Simulation summary

cubic AlNbO6Sr2 (Fm-3m), (111) in-plane biaxial strain of +2% by r²SCAN → volume 12 Å³ per atom
tetragonal Ni2ReTi3 (P4/mmm), +1.5% strain applied along the [100] axis by r²SCAN → volume 14 Å³ per atom
orthorhombic Mg2O4Ti (Imma) by r²SCAN → volume 11 Å³ per atom
trigonal GeS2Se6Sn3 (P3m1), +2.4% strain applied along the [1-100] axis by r2SCAN+D3(BJ)-ATM → volume 25 Å³ per atom
K3Ta2NbO9 (P-3m1) by PBEsol → volume 13 Å³ per atom
In3Ga2AsSb4 (R3m), -1.5% uniaxial strain along [0001] by PBEsol → volume 31 Å³ per atom
K3ClBr2 (P-3m1), at 1.5 GPa by r2SCAN+D4 → volume 32 Å³ per atom
cubic AsCsNa2 (Fm-3m) by PBEsol+D3 → volume 28 Å³ per atom
monoclinic HfO2 (P21/c), -3.6% uniaxial strain along [100] by PBEsol → volume 11 Å³ per atom; vs lab value: unstrained HfO2 (P21/c): volume = 11.53 Å³/atom (diffraction)
double perovskite AgCs2F6K by OFR2 → volume 19 Å³ per atom; vs lab value: volume = 19.31 Å³/atom (diffraction)
tetragonal Ni2P2Zr (I4/mmm) by HSEsol → volume 12 Å³ per atom
orthorhombic Pd5Ta (Cmmm), (010) in-plane biaxial strain of +1.6% by HSE06 → volume 15 Å³ per atom
monoclinic Mg2PbS2Se2Sn (Cm), +1% strain applied along the [001] axis by r2SCAN+rVV10+SOC → volume 23 Å³ per atom
trigonal AlCo2Ge2 (P-3m1), (0001) in-plane biaxial strain of +2% by PET-OMat-S (machine-learned potential) → volume 14 Å³ per atom
tetragonal BaRuSb (P4/nmm) by r²SCAN → volume 29 Å³ per atom
tetragonal Au3TaZn2 (P4/mmm) by PBEsol → volume 16 Å³ per atom
BaAlSiF (P4/nmm) by r²SCAN → volume 22 Å³ per atom
D019 MoRh3 (P63/mmc) by r²SCAN → volume 14 Å³ per atom; vs lab value: volume = 14.02 Å³/atom (diffraction)
tetragonal AlGa2In2Sb5 (I-4m2) by HISS → volume 31 Å³ per atom
orthorhombic PtTa (Pmma) by PET-OMat-S (machine-learned potential) → volume 17 Å³ per atom
Ir4NbV3 (I4/mmm) by HSE06 → volume 14 Å³ per atom
trigonal AlAsSeSi (P3m1), +1% strain applied along the [11-20] axis by LDA → volume 23 Å³ per atom
orthorhombic O7Si2SrZr (Cmcm) by r²SCAN → volume 13 Å³ per atom; vs lab value: O7Si2SrZr (P21/c): volume = 13.28 Å³/atom (295 K, diffraction)
tetragonal CdGeIn2N4 (I-42m) by r2SCAN+rVV10+SOC → volume 14 Å³ per atom
VFeF6 (R-3), -2% biaxial strain in the (0001) plane by HSE12 → volume 13 Å³ per atom
tetragonal AgAl4Ni2Rh (P4/mmm) by rev-vdW-DF2 → volume 13 Å³ per atom
tetragonal TiZnZr (P4/nmm) by MACE-MPA-0 (machine-learned potential) → volume 18 Å³ per atom
rhombohedral As2LaTa (R-3m) by rMS-RPBEl → volume 22 Å³ per atom
rhombohedral Ga2GeTe4 (R-3m) by rVV10 → volume 29 Å³ per atom
β-cristobalite-type GeO2 (I-42d), (001) in-plane biaxial strain of +2% by PET-OMat-S (machine-learned potential) → volume 17 Å³ per atom; vs lab value: unstrained GeO2 (P42/mnm): volume = 9.21 Å³/atom (diffraction)
tetragonal AuGaNSr2 (P4/mmm) by r2SCAN+SOC → volume 22 Å³ per atom
monoclinic GaO4V (C2/m) by WC → volume 11 Å³ per atom